Computed values

crystal	space group	system	expt.	method	remark	result
ordered Ga0.5Al1.5O3	R3	(0001) biaxial strain, ε = -2.4%	-	r²SCAN	-	conduction-band effective mass 0.41 m_e
In1 Li2 Pt1	F-43m	-	-	r²SCAN	-	near-Fermi-level density of states (DOS, window half-width ≈ 0.2 eV) 0.339 states/eV per atom; avg. Fermi velocity v_F 9.200 10⁵ m/s
Mn2 Ni5 P7	Cmc2_1	-	-	GGA-PBE	-	ΔH_f -0.5 eV per atom
barium titanate	Amm2	at a pressure of 10 GPa	BaTiO3 (perovskite): band gap = 3.2 eV (approximate, undoped)	GGA-PBEsol	-	calculated electronic band gap 1.9 eV
Ge1 Sn2 Te3	P-3m1	(11-20) biaxial strain, ε = +2%	-	GGA-PBEsol	-	atomic volume 30 Å^3/atom
Ge2 Ni1 Pt3 Si2	Pm	(001) biaxial strain, ε = -3%	-	GGA-PBEsol	-	near-Fermi-level density of states (DOS, window half-width ≈ 0.2 eV) 0.308 states/eV per atom; ΔE vs. the undeformed cell 24.44 meV per atom; mean in-plane normal stress in the tension-positive convention -8.640 GPa
Al1 As1 Ga1 N1	P3m1	uniaxial [11-20] strain of +2.4%	-	r2SCAN+rVV10	-	calculated electronic band gap 0.0 eV
Si2 Sr1 Y2	P4mm	lattice parameters set to SrSc2Si2 values	-	GGA-PBE	doubtful	near-Fermi-level density of states (DOS, window half-width ≈ 0.2 eV) 0.364 states/eV per atom
As4 Ga3 P2 Sb3	Cm	-	-	GGA-PBEsol	-	average distance from the Sb site to its 4 nearest neighbors 2.789 angstrom
ordered W0.5Mo0.5S2	-	two-dimensional structure, uniaxial strain ε_yy = +3%, y in-plane and ⊥ shortest lattice vector	-	HSE06@PBE	-	calculated electronic band gap 2.2 eV
Al2 Ba1 O6 Ti1	R32	-	-	GGA-PBE	-	ΔH_f -2.6 eV per atom
C1 Li1	F-43m	-	C1 Li1 (Immm): volume = 11.99 Å³/atom (diffraction)	GGA-PBEsol	-	atomic volume 13 Å^3/atom
Ge1 Pd1 Pt7 Si7	Pm	(001) biaxial strain, ε = +2%	-	GGA-PBEsol	-	a-axis lattice constant 5.713 angstrom; unit cell dimension b 3.665 angstrom; c lattice constant 11.70 angstrom; density 11.80 g/cc; average nearest-neighbor distance 2.433 angstrom; minimum first-shell distance around Si 2.410 angstrom
Re1 S2 Te2 Zr1	P-6m2	at a pressure of 2 GPa	-	r2SCAN+D3(BJ)	-	near-Fermi-level density of states (DOS, window half-width ≈ 0.2 eV) 0.886 states/eV per atom
MgZnO2	R-3m	-0.5% biaxial strain in the (0001) plane	-	GGA-PBE	-	ΔE vs. the undeformed cell 0.573 meV per atom; mean in-plane normal stress in the tension-positive convention -1.949 GPa
Mo1 N2 Zr1	P-3m1	(0001) biaxial strain, ε = +0.5%	-	GGA-PBEsol	-	ΔE vs. the undeformed cell 0.804 meV per atom; mean in-plane normal stress in the tension-positive convention 2.715 GPa